Cs2Te (space group Fm-3m) / r²SCAN+D4 / volume: 59.4 Å³ per atom
SnGeHf2O8 (space group Cmm2), at p = 4 GPa / PBE0 / calculated smallest direct gap: 4.924 eV
Ga4SeS3 (space group P3m1), +0.75% biaxial strain in the (0001) plane / DFT (LDA) / hole mass (harmonic mean over directions): 0.285 m_e
alpha-LiAlO2 (space group R-3m) / PBE+D3 / mean electronic relative permittivity: 3.089
Ta2W2S5Te3 (space group Cm) / PBE+D3(BJ) / mean distance from the W site to its first shell of neighbours: 2.424 Å
SrAl2HfO6 (space group Imm2), +3% biaxial strain in the (100) plane / vdW-DF2 / calculated band gap: 4.10 eV
ZrSnS3Se (space group P3m1), at p = 4.5 GPa / PBE0 / calculated smallest direct gap: 2.683 eV
Ni2Cu3 (space group I4/mmm), uniaxial [110] strain of +1% / DFT-PBEsol / volume: 10.9 Å³ per atom
NiSi (space group P6_3/mmc) / MACE-MPA-0 (machine-learned potential) / energy relative to the Pnma structure: 115.6 meV/atom
LaYLu2O6 (space group Pm) / revTPSS / volume: 13.3 Å³ per atom
ReMoS2Se2 (space group R3m) / r²SCAN+rVV10 / density of states within about 0.2 eV of the Fermi level: 0.508 states/eV per atom
GeSiO4 (space group I-4), uniaxial [100] strain of -3% / MACE-MPA-0 (machine-learned potential) / volume: 15.8 Å³ per atom
WRe (space group P3m1), at p = 16 GPa / DFT (LDA) / volume: 14.4 Å³ per atom
BaAl2HfO6 (space group P4/mmm) / DFT-PBE / lowest optical phonon at the zone centre (negative if imaginary): -215.2 cm⁻¹
ScZnAlO4 (space group R3m), (0001) in-plane biaxial strain of +1% / DFT-PBE / volume: 11.3 Å³ per atom
zircon-type ScPO4 (space group I41/amd), +1% biaxial strain in the (001) plane / MACE-MPA-0 (machine-learned potential) / energy relative to the unstrained cell: 1.236 meV/atom / mean in-plane stress, positive in tension: 1.779 GPa
delta′-NbN / DFT-PBE (remark: without LO-TO splitting) / highest zone-center phonon: 635 cm⁻¹
Ga3AlO6 (space group Cm), (100) in-plane biaxial strain of -2.4% / DFT-PBE / energy relative to the unstrained cell: 9.868 meV/atom / mean in-plane stress, positive in tension: -6.136 GPa
NiCu2Zn (space group P4/mmm), -3% uniaxial strain along [001] / DFT-PBE / lattice constant a: 3.645 Å / lattice constant c: 3.595 Å / density: 8.732 g/cm³ / mean distance to the nearest neighbour: 2.560 Å / shortest distance from Ni to its first shell of neighbours: 2.560 Å / longest distance from Ni to its first shell of neighbours: 2.577 Å; vs observed: unstrained NiCu2Zn (P4/mmm): a = 3.635, c = 3.635 Å
LaRh5 (space group P6/mmm) / DFT-PBEsol / volume: 16.9 Å³ per atom
AgGaSeTe (space group P3m1), constrained to the InGaSeTe lattice / PBEsol+D3(BJ) / calculated band gap: 0.00 eV
Na7LiB4O10 (space group P1) / PBE+D3(BJ) / electron effective mass: 0.54 electron masses
AgCd2CCl (space group P4/mmm), +2.25% shear strain between [100] and [001] / MACE-MPA-0 (machine-learned potential) / energy relative to the unstrained cell: 0.432 meV/atom / shear stress: 0.316 GPa
Ga2AlN3 (space group P6_3mc) / optB88-vdW (remark: doubtful: it includes the strain energy of another functional's geometry) / formation energy: -1.08 eV per atom
MoVS3Se (space group P3m1), -3.6% biaxial strain in the (0001) plane / WC / magnetic moment: 0.00 μB per atom
Li3Pd (space group I4/mmm) / DFT-PBEsol (remark: doubtful) / mean Fermi velocity: 6.922 10⁵ m/s
Pb6CdZnSe8 (space group P2/m), (001) in-plane biaxial strain of +3% / PET-OMAD-S (machine-learned potential) / volume: 26.8 Å³ per atom
MgZnO2 (space group P3m1), +0.8% uniaxial strain along [0001] / PBE+D3 / hole mass (harmonic mean over directions): 0.979 m_e
YIn3N4 (space group Pm-3m) / hybrid DFT (HSE06) (remark: doubtful: the step to a band edge, which was taken from another method's bands, may not hold here) / calculated smallest direct gap: 0.710 eV
InGa2Al3N6 (space group P3m1), (11-20) plane strained biaxially by -2.4%, remaining dimensions unchanged / DFT-PBEsol / calculated smallest direct gap: 1.140 eV
MnGeO4 (space group Cmmm), +2% biaxial strain in the (001) plane / DFT-PBE / hole mass (harmonic mean over directions): 1.614 m_e / largest spin moment on one atom: 2.601 μB / energy relative to the unstrained cell: 7.788 meV/atom / mean in-plane stress, positive in tension: 6.616 GPa
YVB4 (space group Pmmm), constrained to the YNbB4 lattice / DFT-PBE / density of states within about 0.2 eV of the Fermi level: 0.291 states/eV per atom